Computed values

| crystal | symmetry | case | method | remark | result | lab value |
|---|---|---|---|---|---|---|
| Zn4SnGeSi2N8 | P1 | - | PBEsol | doubtful: it includes the strain energy of another functional's geometry | formation energy referenced to the Pc phases of Zn2GeSiN4 and Zn2SnSiN4 7.920 meV per atom | - |
| Si2GeN4 | P21/m | - | PBEsol | doubtful: it includes the strain energy of another functional's geometry | E_form -0.85 eV/atom | - |
| Sn3GeO8 | Immm | bismuth substitutional on tin (Bi_Sn) (site 2 of 2), 1 in 6 | HSE06+D3(BJ) | doubtful | theoretical largest eigenvalue gap in the neighborhood of the Fermi level 0.960 eV; total spin magnetic moment of the cell 0.000 μ_B; maximum spin magnetic moment on a single atom 0.000 μ_B | - |
| WTe2 | - | sheet | HSE06 | - | theoretical largest eigenvalue gap in the neighborhood of the Fermi level 1.761 eV; theoretical gap between the highest occupied and lowest unoccupied levels 1.761 eV | - |
| (001) HfSnO4 surface | P2_1/c | 5.3 Å film | r²SCAN | - | electron affinity (EA) 4.03 eV | - |
| Y2LuScO6 | R3 | - | PBEsol | doubtful: it includes the strain energy of another functional's geometry | formation energy referenced to the R3c phases of YLuO3 and YScO3 7.039 meV per atom | - |
| Sb2S3 | C2/m | sheet, 3 layers | PBEsol+D3(BJ) | doubtful | electron affinity (EA) 4.86 eV | - |
| rock-salt CsCl | Fm-3m | potassium substitutional on cesium (K_Cs), 1 in 16 | PBEsol | - | ΔE_sub 0.19 eV | - |
| (11-20) Pb5SeTe4 surface | R-3m | 9.0 Å film | PBEsol | - | mean NN distance 2.988 Å; distance between the top and bottom atomic planes of the slab 7.172 Å; shortest interatomic contact 2.857 Å | - |
| Zr2SnGeO8 | P2/m | - | SevenNet-l3i5 (machine-learned potential) | - | atomic volume 12.3 Å³ per atom | - |
| GaAlO3 | - | (100) film, about 12 Å thick (on the ordered crystal's own axes), with Sc for the outermost Al | PBE | - | ionization potential (IP) 6.51 eV | - |
| (010) B33 ZrNi surface | - | 14.8 Å film | r²SCAN | - | mean NN distance 2.628 Å; distance between the top and bottom atomic planes of the slab 12.67 Å; shortest interatomic contact 2.587 Å | - |
| Bi2Sb2STeSe4 | Cm | - | PBE+D3(BJ) | - | atomic volume 27.8 Å³ per atom | - |
| Ti4MoW3C4N4 | P3m1 | - | MACE-MPA-0 (machine-learned potential) | - | c44 21.88 GPa; max. Γ phonon freq. (computed cell) 462.5 cm⁻¹; formation energy referenced to the P3m1 phases of TiWCN and TiMoCN 2.890 meV per atom; Hill-averaged Poisson ratio 0.384 | - |
| NbAs | I4_1md | - | PBEsol | - | unit cell dimension a 3.440 Å; length of lattice vector c 11.60 Å | a = 3.453, c = 11.672 Å |
| ZnGePAs | R3m | neutral phosphorus-site vacancy (V_P), 28-atom cell, from the pure elements | LDA | doubtful: it includes the strain energy of another functional's geometry | energy of formation 1.50 eV | - |
| rhombohedral GaLaO3 | - | - | PBEsol | - | E_form -2.77 eV/atom | - |
| NiPtO4 | P2/m | sheet, 1 layer | r²SCAN+rVV10 | - | electron affinity (EA) 7.01 eV | - |
| Ge3Si | P-4m2 | neutral Ge vacancy (next to 2 Ge and 2 Si), 32-atom cell, Ge-rich | PET-OMat-S (machine-learned potential) | - | energy of formation 2.91 eV | - |
| scacchite (MnCl2) | R-3m | sheet, 1 layer | PBEsol | not the ground state | theoretical band-gap energy 1.87 eV | - |
| MnP | Pnma | (001) surface, 8.7 Å film | r²SCAN | - | electronic DOS in a window of about ±0.2 eV centered on the Fermi energy 0.664 states/eV per atom; degree of spin polarisation around E_F -9.56 %; maximum spin magnetic moment on a single atom 2.590 μ_B | - |
| (11-20) NaCrS2 surface | P-3m1 | 7.0 Å film | HSE03 | - | ionization potential (IP) 5.11 eV | - |
| Zn3Pb | Pm-3m | - | RPBE | - | atomic volume 20.2 Å³ per atom | - |
| SnGe2O6 | C2 | - | PBE | - | atomic volume 15.4 Å³ per atom | - |
| (0001) Mn3Ir surface | P6_3/mmc | 6.1 Å film | r²SCAN | doubtful: it includes the strain energy of another functional's geometry | surface energy per unit area 3.03 J m-2 | - |
| (100) Si3C2Ge surface | I-4m2 | 6.5 Å film | PBE | - | electronic DOS in a window of about ±0.2 eV centered on the Fermi energy 0.196 states/eV per atom | - |
| HgZn7S6Te2 | P3m1 | neutral tellurium on the sulfur site (Te_S) (site 2 of 6), 48-atom cell, from the pure elements | PBEsol | - | energy of formation 0.61 eV | - |
| AlAs | - | (110) film, about 10 Å thick, with Sb for the outermost As | rSCAN | - | electron affinity (EA) 4.49 eV | - |
| (11-20) Mg3ZnSe4 surface | R-3m | 7.6 Å film | PBE+D3(BJ) | - | electron affinity (EA) 3.63 eV | - |
| (110) PtCuO2 surface | Pmna | 9.9 Å film | PBEsol | - | electronic DOS in a window of about ±0.2 eV centered on the Fermi energy 0.624 states/eV per atom | - |
| (100) TiIrO4 surface | Cmmm | 9.6 Å film | PBEsol | - | electron work function 5.93 eV | - |
| RhNiAl2 | P4/mmm | - | PET-OMat-S (machine-learned potential) | - | E_form -0.85 eV/atom | - |